DFT results

PBEsol+D3 run on MgCd3HgSeTe4 (space group P1) finished: formation energy = -0.38 eV atom⁻¹
DFT-LDA run on ordered HfS1.5Te0.5 (space group Pm), 2D sheet, 1-layer finished: near-Fermi-level density of states (DOS, window half-width ≈ 0.2 eV) = 0.117 states/eV per atom
HSE12 run on Rh3Cu (space group P-6m2), (11-20) surface, 4.0 Å thick film finished: near-Fermi-level density of states (DOS, window half-width ≈ 0.2 eV) = 0.418 states/eV per atom
MACE-MPA-0 (machine-learned potential) run on NiPS (space group P2_1/c) (remark: without LO-TO splitting) finished: highest optical phonon frequency at Γ = 363 cm⁻¹
HISS run on GaS (space group Pnnm), (100) surface, 10.4 Å thick film finished: electron affinity = 3.70 eV
DFT (PBEsol) run on TlTaF6 (space group R-3), neutral interstitial H atom, supercell of 32 atoms finished: largest displacement magnitude among host-lattice atoms = 0.881 Å
HSE06 hybrid DFT run on Tl2MnCl2Br4 (space group I4/mmm), (101) surface, 22.8 Å thick film finished: maximum site-projected spin moment = 3.389 Bohr magnetons
HSE06 hybrid DFT run on Zr6CoSn2 (space group P-62m) finished: near-Fermi-level density of states (DOS, window half-width ≈ 0.4 eV) = 0.753 states/eV per atom
HSE06 hybrid DFT run on Sr2La2O5 (space group Cmce) finished: theoretical band gap = 4.95 eV
DFT (PBEsol) run on Ti2NbZn3 (space group P4/mmm), Ta substitutional on Ti, 1 in every 8 substituted finished: near-Fermi-level density of states (DOS, window half-width ≈ 0.4 eV) = 0.804 states/eV per atom
r2SCAN meta-GGA run on Ir3B2 (space group Fdd2) finished: near-Fermi-level density of states (DOS, window half-width ≈ 0.4 eV) = 0.532 states/eV per atom
r2SCAN+SOC run on TaVN (space group P3m1), Nb substituting for Ta, 1 in 9 finished: near-Fermi-level density of states (DOS, window half-width ≈ 0.4 eV) = 0.524 states/eV per atom
r2SCAN+SOC run on La9In3C2 (space group P-3m1), neutral C vacancy, 28-atom cell, from the pure elements finished: formation enthalpy = 1.25 eV
HSE06 hybrid DFT run on Y8Ti (space group I4/mmm), (101) surface, 8.8 Å film finished: near-Fermi-level density of states (DOS, window half-width ≈ 0.2 eV) = 1.184 states/eV per atom
r2SCAN meta-GGA run on Ti3Co (space group Cmcm), neutral Ti-site vacancy (14-fold site), 24-atom simulation cell, Co-rich chemical potentials finished: formation enthalpy = 2.53 eV
DFT-LDA run on chalcopyrite LiAlTe2, (110) surface, 11.2 Å thick film finished: theoretical minimum vertical band gap = 2.137 eV
SOGGA run on SrCd2 (space group Imma), (110) surface, 4.3 Å thick film finished: work function Φ = 2.86 eV
SevenNet-l3i5 (machine-learned potential) run on V2S3 (space group P-1), Cl substitutional on S (site 2 of 3), 1 in every 18 substituted (remark: doubtful) finished: energy of substitution = 0.02 eV
HSE06 hybrid DFT run on NaSr2InBr6 (space group R3), neutral Sr-site vacancy (site 1 of 2), supercell of 30 atoms finished: theoretical largest spacing between adjacent energy levels near the Fermi level = 2.829 eV, theoretical gap between the highest occupied and lowest unoccupied levels = 2.829 eV
r2SCAN meta-GGA run on CaRhSiN (space group P4/nmm), neutral Si-site vacancy, supercell of 32 atoms finished: average outward relaxation of the first-neighbor shell around the defect = -0.074 Å, largest displacement magnitude among host-lattice atoms = 0.150 Å
optB88-vdW run on W3MoGe2Si6 (space group C2/m) finished: near-Fermi-level density of states (DOS, window half-width ≈ 0.4 eV) = 0.153 states/eV per atom
HSEsol run on MgMn2O8 (space group P-3m1), sheet, 1 layer finished: theoretical minimum vertical band gap = 3.073 eV, hole effective mass (harmonic mean over directions) = 1.837 m0
r2SCAN meta-GGA run on LiSrBO3 (space group P21/c), K substituting for Sr, 1 in 4 finished: total magnetic moment per cell = 1 Bohr magnetons, maximum site-projected spin moment = 0.130 Bohr magnetons
HSE06 hybrid DFT run on Sr2SnO4 (space group P42/ncm), Se substituting for Sn, 1 in 4 finished: theoretical largest spacing between adjacent energy levels near the Fermi level = 2.573 eV, theoretical gap between the highest occupied and lowest unoccupied levels = 2.573 eV [expt.: undoped Sr2SnO4 (Cmce): optical gap 4.6 eV (roughly, at an unstated temperature, by optical absorption)]